Simulation summary

HSE06 run on MnBGe in P21/m, #11 finished: ΔEf = 0.49 eV per atom
r2SCAN+D3(BJ) run on MgO10 in P4/mmm (remark: without LO-TO splitting) finished: highest optical phonon frequency at Γ = 1542 cm⁻¹
GGA-PBEsol run on CrCo4Rh2Pd in P-4m2, #115 (remark: doubtful) finished: net spin moment = 0.67 Bohr magnetons per atom
optB88-vdW run on IrNi2Cu2Al5 in P4mm finished: mean density of states in a window of roughly ±0.2 eV centred on EF = 0.274 states/eV per atom
HSE06 run on AgFe2GaTe4 in Fmm2, #42 (remark: not the ground state) finished: net spin moment = 1.00 Bohr magnetons per atom
GGA-PBEsol run on IrRhZnAl in P-43m, #215 finished: ΔEf = -0.68 eV per atom
GGA-PBEsol run on TaCoCu2 in Pmmn finished: cell volume per atom = 12.4 Å^3/atom
r²SCAN run on low cristobalite (silicon(IV) oxide), [001]–[110] shear strain: +1.5% finished: computed smallest direct gap = 6.326 eV [experimental value: unstrained SiO2 (P42/mnm): optical gap = 8.75 eV (single crystal, 290 K, optical absorption threshold)]